According to r²SCAN, LiVMo$_2$Se$_6$ (space group P6$_3$/mcm) has a shear modulus of 29 GPa and a Young's modulus of 72 GPa.

According to r2SCAN+U, Bi$_4$TaV$_3$O$_{16}$ (space group P2) has a shear modulus of 31 GPa and a Young's modulus of 84 GPa.

At the r²SCAN level, Li$_3$Mn$_5$Ni$_5$Ge$_5$ (space group I$\bar{4}$m2) shows a shear modulus of 62 GPa and a Young's modulus of 157 GPa.

According to r²SCAN, AcAlS3 (space group Pnma) has a shear modulus of 44 GPa and a Young's modulus of 111 GPa.

At the r2SCAN+U level, Mn5Ti3Ge2O20 (space group P2/c) shows a shear modulus of 130 GPa and a Young's modulus of 328 GPa.

At the r²SCAN level, Mg$_2$TiO$_3$ (space group R$\bar{3}$m) shows a shear modulus of 155 GPa and a Young's modulus of 368 GPa.

In the lab, AlO(OH) (Pmn21) shows a shear modulus of 145.2 GPa (single crystal, Brillouin scattering). According to r²SCAN, γ-aluminium oxide hydroxide (space group Cmc2$_1$) has a shear modulus of 76 GPa and a Young's modulus of 185 GPa.

According to r2SCAN+D4, germanium(II) selenide (GeSe) (space group Cmcm) has a shear modulus of 17 GPa and a Young's modulus of 43 GPa.